First-principles data

The (110) facet of Rb₃CoH₆ [Fm-3m] (6.0 Å thick) was studied in r2SCAN+rVV10, where its ionization potential equals 2.3 eV.
The (110) facet of In₂GeTe [I-42d] (6.8 Å thick) was studied in HISS, where its electron affinity equals 4.1 eV.
The (110) facet of Hf₄RhIn [P4/mmm] (4.6 Å thick) was studied in r²SCAN, where its work function equals 4.0 eV.
The (001) facet of SrPb₂F₆ [Immm] (18.6 Å thick) was studied in HSE06, where its electron affinity equals 1.6 eV.
A neutral indium self-interstitial (Inᵢ) in Ti₃Au₂In [P4/mmm] (24-site supercell) was studied in AM05, where its density of states within about 0.4 eV of the Fermi level equals 1.125 states/eV per atom, its spin polarisation near the Fermi level equals 0.70 % and its largest spin moment on one atom equals 0.650 μB.
Within rVV10, a neutral tellurium monovacancy (V_{Te}) (site 7 of 7) in W₄STe₇ [P3m1] (pure-element reservoirs, 36-atom supercell) is found to have a formation energy of 2.3 eV.
An antimony-for-silicon substitution (Sb_{Si}) in Cu₂ZnSiSe₂Te₂ [C2] (on 1 of 4 sublattice sites) was studied in HSE06 (remark: doubtful: it includes the strain energy of another functional's geometry), where its substitution energy equals 1.4 eV.
A neutral N-on-P antisite (4-fold site) in In2BNP2 [P3m1] (24-atom cell) was studied in PBEsol, where its mean outward shift of the defect site's first shell of neighbours equals -0.251 Å and its largest shift of a host atom equals 0.350 Å.
Within vdW-DF2, the (001) facet of NiV₂S₄ [C2/m] (5.2 Å thick) is found to have a density of states within about 0.2 eV of the Fermi level of 0.774 states/eV per atom.
A europium-for-strontium substitution (Eu_{Sr}) (next to 12 Rh and 6 Zn) in Sr₂Rh₅Zn₅ [Pmmm] (on 1 of 4 sublattice sites) was studied in SOGGA11, where its density of states within about 0.4 eV of the Fermi level equals 0.918 states/eV per atom, its spin polarisation near the Fermi level equals 35.63 %, its net spin moment of the cell equals 6.679 μB and its largest spin moment on one atom equals 6.373 μB.
Within PBEsol, Cs₂NiCl₅ [I4mm] is found to have a largest spin moment on one atom of 0.646 μB.
A neutral nitrogen monovacancy (V_{N}) (site 4 of 5) in Hf₃Zr₃CN₅ [Pmm2] (pure-element reservoirs, 24-atom supercell) was studied in TM, where its formation energy equals 3.5 eV.
Within r2SCANh, an arsenic-for-selenium substitution (As_{Se}) in Sb₂SeTe₂ [Pnma] (on 1 of 8 sublattice sites) (remark: doubtful: it relaxed to a cell whose proportions differ from the given one's by over 8%) is found to have a calculated widest gap near the Fermi level of 0.602 eV, a calculated gap between filled and empty levels of 0.602 eV, a net spin moment of the cell of 1 μB and a largest spin moment on one atom of 0.485 μB. When undoped Sb2SeTe2 (alloy, R-3m) is measured, the band gap is 0.38 eV (4.2 K, infrared transmission).
The (001) facet of Ir₂Rh [Immm] (8.1 Å thick) was studied in PET-OMAD-S (machine-learned potential), where its surface energy equals 3.3 J/m².
Li2O [Fm-3m] was studied in r2SCAN+D3(BJ)-ATM, where its formation energy equals -2.0 eV per atom. In experiments on Li2O (Fm-3m), the formation enthalpy is -142.4 kcal/mol (fluorite type, 298 K).
The (111) facet of AuAg₃In₈ [Pm-3m] (3.8 Å thick) was studied in HSE06 (remark: doubtful), where its density of states within about 0.2 eV of the Fermi level equals 0.517 states/eV per atom.
A neutral ruthenium monovacancy (V_{Ru}) (site 2 of 2) in Mo₃RuIrPt [Amm2] (36-site supercell) was studied in r²SCAN, where its density of states within about 0.4 eV of the Fermi level equals 0.841 states/eV per atom.
A (110)-cut slab of MgAuIn (approximately 9 Å thick) was studied in vdW-DF3-opt1, where its density of states within about 0.2 eV of the Fermi level equals 0.405 states/eV per atom.
ZrRu2Sn [Fm-3m] was studied in vdW-DF3-opt2, where its density of states within about 0.4 eV of the Fermi level equals 0.218 states/eV per atom.
Within rMS-RPBEl, an arsenic-for-nitrogen substitution (As_{N}) (site 2 of 3) in α-P₃N₅ [C2/c] (on 1 of 20 sublattice sites) is found to have a calculated widest gap near the Fermi level of 3.517 eV and a calculated gap between filled and empty levels of 3.517 eV. Measurements on P3N5 (amorphous) find an optical gap of 5.1 eV (film, approximate value).
Within r2SCAN+D3(BJ)-ATM, a neutral sulfur monovacancy (V_{S}) in K₂MoO₃S [C2/m] (28-site supercell) (remark: doubtful) is found to have a calculated widest gap near the Fermi level of 2.002 eV.
A neutral selenium monovacancy (V_{Se}) (6-fold site) in BaCaZnSe₃ [Cmcm] (pure-element reservoirs, 36-atom supercell) was studied in HSE06 (remark: doubtful: it includes the strain energy of another functional's geometry), where its formation energy equals 3.9 eV.
Within r2SCAN+rVV10, the (110) surface of Pb3Sn2S3Se2 [I4mm] (11.8 Å film) is found to have an electron affinity of 3.1 eV.
Cs₂Cd₂OSe₂ [C2/m] was studied in PBEsol, where its mean electron effective mass equals 0.21 electron masses.
Within vdW-DF2, Y₃RuAl₃Sn₂ [P-62m] is found to have a density of states within about 0.2 eV of the Fermi level of 0.387 states/eV per atom.
A freestanding sheet of InGaSSe [P3m1] (2-layer slab) was studied in HISS, where its calculated smallest direct gap equals 2.417 eV and its hole mass (harmonic mean over directions) equals 4.053 m_e.
TiNbMoZn [P4mm] was studied in SevenNet-l3i5 (machine-learned potential), where its elastic constant C44 equals 24.56 GPa, its Poisson's ratio (Hill average) equals 0.422, its longitudinal speed of sound in a polycrystal equals 4.952 km/s, its transverse speed of sound in a polycrystal equals 1.818 km/s and its elastic Debye temperature equals 242.4 K.
Mg₃Y₃PtSi₂ [P-62m] was studied in HSE06, where its density of states within about 0.4 eV of the Fermi level equals 0.278 states/eV per atom.
Within PBEsol, Mg₃BN₃ [P4/mmm] is found to have a shear modulus (Hill average) of 51.13 GPa, a Young's modulus (Hill average) of 134.2 GPa, an elastic constant C11 of 277.4 GPa, an elastic constant C12 of 21.74 GPa and an elastic constant C13 of 51.35 GPa.
Fe substituting for Pt in EuPt2 [Fd-3m] (1 in 16) was studied in HSEsol, where its spin polarisation near the Fermi level equals 2.18 %, its net spin moment of the cell equals 60.73 μB and its largest spin moment on one atom equals 6.989 μB.
A chlorine-for-tellurium substitution (Cl_{Te}) in a sheet of ZrTe (on 1 of 18 sublattice sites) was studied in SevenNet-l3i5 (machine-learned potential), where its substitution energy equals -0.7 eV.
A neutral gallium monovacancy (V_{Ga}) (8-fold site) in BaMg₆Ga₄ [P-6m2] (pure-element reservoirs, 33-atom supercell) was studied in r²SCAN, where its formation energy equals 1.2 eV.